DFT results

[HSE06] WSn₄S₈Se₂ (space group P3m1): density of states within about 0.4 eV of the Fermi level = 0.080 states/eV per atom
[LDA] ZrTiFe₂Ir₂Ga₂ (space group I222): density of states within about 0.4 eV of the Fermi level = 0.435 states/eV per atom
[HSE06] LaCuCoP₂ (space group I-4m2) (remark: doubtful: it includes the strain energy of another functional's geometry): formation energy = -0.8 eV per atom
[r2SCAN] aluminium(II) oxide (space group Imm2): transverse speed of sound in a polycrystal = 4.415 km/s, elastic Debye temperature = 602.8 K
[r2SCAN+D3(BJ)] C7H3ClN2O2 (space group P-1), +0.75% biaxial strain in the (001) plane: volume = 12 Å³ per atom [measured: unstrained C7H3ClN2O2 (P-1): volume 12.91 Å³/atom (294 K, diffraction)]
[PBEsol] SrLiSb (space group P6₃/mmc): mean electron effective mass = 0.35 electron masses
[mTASK] LiNbO3 (space group C2/m): computed band gap = 4.2 eV [measured: LiNbO3 (R3c): band gap 4.19 eV (ultraviolet reflectivity)]
[MACE-MPA-0 (machine-learned potential)] Ba4ZnAg2Al (space group Cm) (remark: doubtful: it relaxed to a cell whose proportions differ from the given one's by over 8%): formation energy = -0.2 eV per atom
[MACE-MPA-0 (machine-learned potential)] PbBi₂O₆ (space group P-31m), at 7.5 GPa: volume = 15 Å³ per atom
[PBEsol+DMFT] TaMo₂B₂ (space group P4/mbm), +0.8% biaxial strain in the (001) plane: largest lasting moment of a d shell in the paramagnet = 0.082 μB, largest instantaneous moment of a d shell = 1.708 μB, mass enhancement of the quasiparticles = 1.057
[LDA] Sc₂SbTe (space group R-3m): formation energy = -1.2 eV per atom
[PBEsol+DMFT] Pt₃Fe₄ (space group R3): largest lasting moment of a d shell in the paramagnet = 2.537 μB, largest instantaneous moment of a d shell = 2.789 μB
[HSE12s] Li2BeSiTe4 (space group Fmm2): computed band gap = 1.5 eV
[LDA] Sb₂TeO₆ (space group Ccce): hole mass (harmonic mean over directions) = 1.428 m_e
[PBEsol] silver hydrogen difluoride (space group P6₃/mmc): volume = 14 Å³ per atom
[PBEsol] Ti₃Au₅ (space group P4/mmm), +1.5% shear strain between [001] and [100] (remark: doubtful: the cells may be in different spin or electronic states, so their differences needn't come from the stated change): net magnetic moment = 0.0 μB per atom